Compound; Space group; Case; measured; Functional; Remark; Calculated band gap [eV]
PbLaScO4; I4mm; -; -; BLYP; -; 2.18
CdZn2Se3; P3m1; under uniaxial strain of +1.5% in the [11-20] direction, other dimensions fixed; -; DFT (r2SCAN); -; 1.28
WMoO6; P21/m; +2.25% biaxial strain in (001), no Poisson relaxation; -; rev-vdW-DF2; -; 1.49
RuOS; Pmn21; -; -; DFT-PBE; -; 1.18
PtSTe; -; nanosheet; -; hybrid DFT (HSE06); -; 0.00
Cd4Zn2S3Se3; P3m1; under +3% shear between [11-20] and [0001]; -; HSE06@PBE; -; 1.61
HfSnS4; P-3m1; biaxially strained by +1.2% in the (0001) plane; -; GW (G0W0 from PBE); -; 1.84
baddeleyite TiO2; -; -; TiO2 (anatase, I41/amd): band gap 3.25 eV; hybrid DFT (HSE06); -; 3.71
Tl2Y2S3O; Pm; -; -; HSE06@PBE; -; 1.90
Ca2Cr2O5; Pbam; biaxially strained by +1% in the (001) plane; -; hybrid DFT (HSE06); not the ground state; 1.73
NaLaZr2O6; Pmma; Pmma site ordering, fraction of unlike pairs = 33%; -; LAK; -; 4.35
wurtzite ZnTe; -; -; ZnTe (P63mc): band gap 2.3 eV (nanostructure, micro-photoluminescence of single nanowires at room temperature); PBE0@PBE; -; 2.92
GaP; -; -; band gap 2.26 eV (zinc blende, indirect); DFT-PBEsol; -; 1.46
MnCo3; Pm-3m; -; -; RPBE; doubtful; 0.00
Tl2AlGaSe2Te2; -; nanosheet; -; DFT-PBEsol; -; 0.79
MgO; -; under an applied pressure of 3 GPa; MgO (rock-salt, Fm-3m) at ambient pressure: band gap 7.8 eV (approximate); PBE0@PBE; -; 7.50
Ta2HfN3; P-6m2; -; -; LDA (VWN); -; 0.00
Sn2Ge2Se3Te; Pm; -; -; GW (G0W0 from PBE); -; 0.81
wurtzite MgTe; P63mc; initial space group Cmc21; band gap 3.49 eV (β, wurtzite, direct); GW (G0W0 from LDA); -; 3.58
InTe; P63/mmc; constrained to the InSe lattice; unstrained InTe (tetragonal TlSe-type, I4/mcm): band gap 0.4 eV (77 K, scanning tunnelling spectroscopy); LDA (VWN); -; 0.00
Sn3Si5; P-43m; -; -; HSE03; -; 0.88
W2NbCrN4; P3m1; -; -; r²SCAN+SOC; -; 0.00
W2MoReS8; P3m1; -; -; rev-vdW-DF2; -; 0.00
WC-type NbN; P-6m2; at 9 GPa; NbN (δ, cubic, Fm-3m) at ambient pressure: band gap 0 eV (a metal, no gap); DFT (r2SCAN); -; 0.00
GeSb2Te4; -; nanosheet, in-plane strain: +3%, biaxial; -; HSE06@PBE; -; 0.48
K3Li3Bi2; P-6m2; -; -; HSE06+D4; -; 0.62
CaMg2Sb2; P-3m1; +0.5% [11-20] uniaxial strain; -; HSE06@PBE; -; 1.39
Ta3Nb3Ge2; R32; +1.5% [0001] uniaxial strain; -; DFT-PBEsol; -; 0.00
ZnSnO2; P4mm; -; -; r²SCAN+rVV10; -; 1.65
K2TaNbO6; P4mm; under uniaxial strain of +1.5% in the [100] direction, other dimensions fixed; unstrained KTa0.5Nb0.5O3 (alloy): band gap 3.6 eV; HSE06@PBE; -; 3.43
In2AlBN4; Pm; -; -; SCAN; -; 1.00
FeTeS; Pmn21; under +4.5% shear between [001] and [100]; -; GW (G0W0 from PBE); -; 0.69